First-principles data

r2SCAN+rVV10, from the optical spectrum run on tetragonal BaTl4Pb4 in I4/mmm, tetragonal finished: Drude plasma frequency = 4.04 eV
LDA run on LaSiBr in P-3m1 finished: magnetization M = 0.00 μB per atom
r²SCAN run on orthorhombic LiCa2NiN2 in Pmmm, orthorhombic finished: formation energy per atom = -0.77 eV atom⁻¹
r²SCAN run on Cs2Tl2V2O7 in R-3m finished: m_h* along the heaviest direction = 2.23 mₑ, energy separation between the highest and second-highest valence bands at the VBM k-point = 0.77 eV, smallest splitting between the lowest and next conduction bands near the conduction band minimum = 0.00 eV, minimum splitting between the top two valence bands near the VBM = 0.66 eV
r2SCAN+rVV10 run on CaTe2Br in Cmcm finished: mean atomic volume = 29.6 A^3/atom
GGA-PBEsol run on tetragonal PaAu2Al2 in I4/mmm, tetragonal finished: magnetization M = 0.00 μB per atom
r²SCAN run on monoclinic Ba2BiTaO6 finished: lightest principal electron mass = 0.42 mₑ, electron effective mass in the heaviest direction = 1.09 mₑ, DOS effective mass of electrons m_de = 0.59 mₑ, interband spacing to the next-higher band at the electron band edge = 0.35 eV, smallest splitting between the lowest and next conduction bands near the conduction band minimum = 0.28 eV, hole effective mass in the lightest direction = 0.41 mₑ
r²SCAN run on monoclinic Rb2AlB3O7 in P21/c, monoclinic finished: magnetization M = 0.00 μB per atom
PBEsol, Reuss's bound at 300 K run on monoclinic OsPdP6 in C2/m, monoclinic finished: Reuss lower bound on the bulk modulus at T = 300 K from GGA-PBEsol = 157.5 GPa
r²SCAN run on monoclinic W3O6(BO3)2 in Cm, monoclinic finished: mean atomic volume = 13.7 A^3/atom
HSE run on trigonal Al5AsO9 in P-3, trigonal finished: computed bandgap energy = 5.61 eV
r²SCAN run on rhombohedral AgMo6Se2S6 in R-3, rhombohedral finished: formation energy per atom = -0.69 eV atom⁻¹
r2SCAN+rVV10 run on CsCu3S2 in P-3m1 finished: crystal density = 4.09 g/cc, energy above the convex hull of competing phases = 15 meV/atom, atomisation energy per atom = 3.81 eV atom⁻¹
r2SCAN, averaged at 300 K run on LiGaO2 in Pna21 finished: ⟨m_h*⟩ = 1.94 mₑ
HSE run on rhombohedral TlBiTi2O6 in R3m, rhombohedral finished: computed direct gap E_g^dir = 2.22 eV, computed E_g^SOC = 2.03 eV
r2SCAN+rVV10 run on orthorhombic SrAuSF in Cmme, orthorhombic finished: crystal density = 7.22 g/cc, energy above the convex hull of competing phases = -25 meV/atom, atomisation energy per atom = 4.71 eV atom⁻¹
r²SCAN run on tetragonal Sc2Hf5Ir3 in P4/mbm, tetragonal finished: magnetization M = 0.00 μB per atom
r²SCAN run on trigonal SnNb2O6 (tin niobate) in P-3, trigonal finished: formation energy per atom = -2.50 eV atom⁻¹
r²SCAN run on tetragonal MgIn2S4 (magnesium indium sulfide) in I-4, tetragonal finished: m_h* along the heaviest direction = 1.60 mₑ, energy separation between the highest and second-highest valence bands at the VBM k-point = 0.00 eV, smallest splitting between the lowest and next conduction bands near the conduction band minimum = 1.36 eV, minimum splitting between the top two valence bands near the VBM = 0.00 eV
r²SCAN run on ScAl2B4 in Immm finished: Allen-Dynes logarithmic average frequency ω_ln calculated with the r2SCAN functional = 52.5 meV, twice the first moment of the Eliashberg function α²F(ω) in r2SCAN = 653 meV²
r²SCAN run on orthorhombic CuAl2P5 in Pmn21, orthorhombic finished: crystal density = 3.01 g/cc, energy above the convex hull of competing phases = 70 meV/atom, atomisation energy per atom = 3.88 eV atom⁻¹
PBEsol, at 300 K with vibrations run on tetragonal Zr3Si2 in P4/mbm, tetragonal finished: vibrationally corrected PBEsol equilibrium volume at 300 K = 18.35 A^3/atom
HSE run on Li5Mg2N3 in R-3m finished: computed bandgap energy = 2.28 eV
HSE run on trigonal Cu2CoAlO4 in P-3m1, trigonal finished: computed bandgap energy = 2.71 eV
r2SCAN+rVV10 run on marcasite-type osmium diantimonide finished: formation energy per atom = -0.06 eV atom⁻¹; vs experimental value: formation enthalpy = -22.2 kJ/mol (powder, high-temperature direct synthesis calorimetry)
PET-MAD, anharmonic (SCPH), on a structure that the potential relaxed and DFT didn't run on orthorhombic Na4Ag2Se3 in Imm2, orthorhombic, temperature: 300 finished: static frequency of the softest supercell mode at 300 K from SCPH with an MLIP = -9 cm^-1, lowest cell-doubling ω_static (SCPH, 300 K, MLIP) = -8 cm^-1, static SCPH frequency of the lowest zone-center optical mode (when polar) at 300 K using an MLIP = 23 cm^-1, anharmonicity metric σ_A (MLFF-based SCPH, T = 300 K) = 0.35
r2SCAN, of the electrons alone, at long wavelengths run on trigonal AgScSe2 in P-3m1, trigonal finished: birefringence = 0.035, RI = 3.236
r²SCAN run on tetragonal TlInSiTe4 in I-4, tetragonal finished: formation energy per atom = -0.30 eV atom⁻¹
GGA-PBEsol run on cubic PdPtIn2 in Fm-3m, cubic finished: crystal density = 12.77 g/cc, density of states at the Fermi level = 0.35 per eV per atom
r2SCAN+rVV10 run on monoclinic Zn2SbP2I in C2/c, monoclinic finished: formation energy per atom = -0.29 eV atom⁻¹
r²SCAN run on tetragonal Li4PdHg2Cd in I4/mmm, tetragonal finished: shear modulus = 16 GPa, E-modulus = 42 GPa
the Bethe-Salpeter equation (on r2SCAN's bands) run on TlF-I in P4/nmm finished: lowest singlet exciton binding energy from the Bethe–Salpeter equation = 0.302 eV, first bright exciton energy above S_1 = 0.000 meV, total oscillator strength of the first bright excitonic transition = 5.91 per nm³